{"formula": "Ta2Mn", "sg": "I4/mmm", "xc": "rMS-RPBEl", "volume [Å³/atom]": 15.4}
{"formula": "C3H5N5", "sg": "P2_1/c, #14", "case": "at 4 GPa", "xc": "HSE06+D3(BJ)", "volume [Å³/atom]": 7.5, "lab value": "C3H5N5 (P21/c) at ambient pressure: volume 9.31 Å³/atom (295 K, diffraction)"}
{"formula": "MnP-type palladium monogermanide", "xc": "BEEF-vdW", "volume [Å³/atom]": 16.9, "lab value": "volume 15.75 Å³/atom (diffraction)"}
{"formula": "C16H22Br6F2As2Sn", "sg": "P-1", "xc": "vdW-DF2", "volume [Å³/atom]": 14.5}
{"formula": "C6H14N8NiO2", "sg": "P2_1/c, #14", "case": "at 8 GPa", "xc": "r²SCAN+rVV10", "volume [Å³/atom]": 6.9, "lab value": "C6H14N8NiO2 (P21/c) at ambient pressure: volume 8.97 Å³/atom (100 K, diffraction)"}
{"formula": "YWN3", "sg": "C2/c", "case": "at 5 GPa", "xc": "HSE06", "volume [Å³/atom]": 14.0}
{"formula": "Cs2PdHg2Cl8", "sg": "C2/m, #12", "xc": "SevenNet-l3i5 (machine-learned potential)", "volume [Å³/atom]": 33.7}
{"formula": "Ti7Ru", "sg": "I4/mmm, #139", "xc": "r²SCAN-L", "volume [Å³/atom]": 16.4}
{"formula": "NaMnAsO4", "sg": "I-4, #82", "case": "spins parallel", "xc": "PBEsol", "volume [Å³/atom]": 15.6, "lab value": "NaMnAsO4 (Pnma): volume 12.76 Å³/atom (diffraction)"}
{"formula": "Mg2SnSi2O8", "sg": "C2/m, #12", "xc": "HSE06", "volume [Å³/atom]": 10.1}
{"formula": "Mg2CuO2Cl2", "sg": "I4/mmm, #139", "xc": "PBEsol", "volume [Å³/atom]": 14.7}
{"formula": "Sc2TaC2", "sg": "C2/c", "case": "-1% biaxial strain in the (001) plane", "xc": "HSE06", "volume [Å³/atom]": 14.2}